First-principles data

| Crystal | Symmetry | System | Functional | Remark | Calculated band gap [eV] | expt. |
|---|---|---|---|---|---|---|
| Tm2ZnS4 | #62 | based on the r2SCAN crystal structure | r2SCAN0 | 4f levels left out | 4.32 | band gap = 3.6 eV (olivine type) |
| CuP2 | P21/c | - | PBE+D3 | - | 0.74 | band gap = 1.55 eV (optical absorption edge at room temperature) |
| downeyite (SeO2) | - | - | BLYP | - | 3.25 | - |
| Th3N4 | #166 | - | HSE06+D3 | - | 2.30 | band gap = 1.7 eV |
| CdCl2-type FeCl2 | - | - | LAK | - | 1.17 | - |
| BaCuTeF | P4/nmm | on the r2SCAN structure | HISS | - | 2.26 | band gap = 2.3 eV (P4/nmm, 298 K, bulk) |
| CsCdInTe3 | #15 | - | r2SCAN+D3 | - | 1.75 | band gap = 1.78 eV (direct) |
| zinc-blende BeSe | #216 | based on the r2SCAN crystal structure | DD-RSH-CAM with spin-orbit coupling | - | 3.81 | band gap = 4.0 eV |